At the LAK level, KYSTe in R3m shows a mean atomic volume of 31.1 Å³ per atom.
At the r2SCAN+rVV10 level, SnGeBi$_2$Te$_5$ in R3m shows a mean atomic volume of 33.0 Å³ per atom.
At the DFT (PBEsol) level, BeZn$_4$Se$_5$ in R3m shows a mean atomic volume of 21.3 Å³ per atom.
According to DFT (PBEsol), BaMgPd$_2$Cd$_2$ in P-3m1 has a mean atomic volume of 23.4 Å³ per atom.
According to DFT-LDA, InBPAs in P3m1 has a mean atomic volume of 18.6 Å³ per atom.
According to DFT-LDA, NaBeAs in P-6m2 has a mean atomic volume of 18.1 Å³ per atom. Experimentally, NaBeAs (P63/mmc) has a volume of 18.85 Å³/atom (diffraction).
At the r2SCAN meta-GGA level, Mg5O2Te3 in I-4m2 shows a mean atomic volume of 22.5 Å³ per atom.
At the vdW-DF-cx level, rocksalt zinc oxide (-1.5% uniaxial deformation along [111]) shows a mean atomic volume of 9.8 Å³ per atom. In the lab, unstrained ZnO (P63mc) shows a volume of 11.90 Å³/atom (293 K, diffraction).
At the PET-OMat-S (machine-learned potential) level, InAl$_2$N$_3$ in I-4m2 (at 10 GPa) shows a mean atomic volume of 11.6 Å³ per atom.
According to DFT (PBEsol), Cu$_2$CdSnSSe$_3$ in Cm (+2% uniaxial deformation along [010]) has a mean atomic volume of 23.3 Å³ per atom.
According to DFT (PBEsol), C11b Ti$_2$Pd ((110) plane strained biaxially by -0.75%) has a mean atomic volume of 15.4 Å³ per atom. As measured, unstrained Ti2Pd (I4/mmm) has a volume of 16.00 Å³/atom (diffraction).
According to DFT-LDA, Ga2SeS in P3m1 has a mean atomic volume of 22.1 Å³ per atom.
According to r2SCAN+rVV10, Ga$_2$Si$_4$O$_{11}$ in P-1 has a mean atomic volume of 13.4 Å³ per atom.
According to PET-OMAD-S (machine-learned potential), Mg$_2$ZnN$_2$ in I4/mmm (+2% uniaxial deformation along [100]) has a mean atomic volume of 12.0 Å³ per atom.
At the r2SCAN meta-GGA level, HfTaMg2 in P4/mmm shows a mean atomic volume of 20.0 Å³ per atom.
At the HISS level, Li2PtSn in F-43m shows a mean atomic volume of 15.5 Å³ per atom.